Within HSE06, Zr substituting for In in GdInO3 (P63cm) (1 in 6) (remark: doubtful: it includes the strain energy of another functional's geometry) is found to have an energy of substitution of -4.00 eV.

Within MS0, a N_C center in YPt2B2C (I4/mmm, tetragonal) (20% N substitution) is found to have a density of states N(E) averaged over approximately EF ± 0.4 eV of 0.267 states/eV per atom.

Within LDA, cubic CsCdCl3 is found to have a calculated largest energy gap near the Fermi level of 1.407 eV and a calculated E_gap (HOMO-LUMO) of 1.407 eV. Experiment gives CsCdCl3 (P63/mmc) an optical gap of 4.75 eV (optical absorption).

A neutral Va_Zn center in YRh2Zn3 (P6/mmm, hexagonal) (36-atom supercell, elemental reference states) was studied in r2SCAN, where its E_form equals 1.96 eV.

Within HSE06, SrCaCr2O8 (C2/m) is found to have a density ρ of 3.365 g/cm³, an average nearest-neighbor distance of 1.766 Å, a unit-cell parameter a of 10.69 Å, a unit-cell parameter b of 5.700 Å, a c-axis lattice parameter of 7.846 Å and a conventional unit-cell parameter β of 132.0 deg.

Within r2SCAN, the (11-20) surface of Sc3Sb2S (P-3m1) (5.9 Å film) is found to have a vacuum work function of 3.97 eV.

A freestanding sheet of YBr3 was studied in HSE06, where its VBM depth below vacuum equals 8.43 eV.

A neutral Tl-on-Cs antisite in Cs2TlMnCl6 (Fm-3m) (40-atom cell) was studied in PBEsol, where its density of states N(E) averaged over approximately EF ± 0.4 eV equals 0.176 states/eV per atom, its spin polarisation in the vicinity of the Fermi level equals 99.94 %, its net spin magnetisation per cell equals 16 Bohr magnetons and its max. atomic spin moment ms equals 3.736 Bohr magnetons.

the TiNb2Ru3(11-20) surface (P-3m1, trigonal) (8.8 Å slab) was studied in r2SCAN+SOC (remark: doubtful), where its density of states N(E) averaged over approximately EF ± 0.2 eV equals 0.586 states/eV per atom.

Within PBEsol, a Pb_Ga center (next to 3 N) in GaAlNAs (Cm, monoclinic) (1 out of 9) is found to have a density of states N(E) averaged over approximately EF ± 0.4 eV of 0.149 states/eV per atom.

Within r2SCAN+D3(BJ), a neutral Sb_i center in InSbCl6 (P312, trigonal) (24 atoms/cell) (remark: doubtful) is found to have a net spin magnetisation per cell of 0.333 Bohr magnetons and a max. atomic spin moment ms of 0.063 Bohr magnetons.

Within HISS, CsK11Ga12H12 (P1, triclinic) (two widely spaced dopants) (remark: doubtful: it includes the strain energy of another functional's geometry) is found to have a defect pairing energy (negative when pairing is favourable) of -0.001 eV.

Within r2SCAN+rVV10, a Fe_Cu center (site 1 of 2) in RhCu3 (I4/mmm, tetragonal) (1 out of 24) is found to have a density of states N(E) averaged over approximately EF ± 0.4 eV of 0.687 states/eV per atom, a spin polarisation in the vicinity of the Fermi level of -14.66 %, a net spin magnetisation per cell of 5.827 Bohr magnetons and a max. atomic spin moment ms of 3.395 Bohr magnetons.

A neutral F_i center in Zr2Sn3S3Se7 (Cm, monoclinic) (30-atom supercell, elemental reference states) was studied in rVV10, where its E_form equals -3.04 eV.

An In_Ge center in Ti5Ge3 (P-31m, trigonal) (1 out of 18) was studied in r2SCAN, where its energy of substitution equals 1.89 eV.

Within PBEsol, a Ta_Nb center (site 1 of 2) in Hf4Nb2TiC7 (Imm2, orthorhombic) (1 out of 4) is found to have a density of states N(E) averaged over approximately EF ± 0.4 eV of 0.249 states/eV per atom.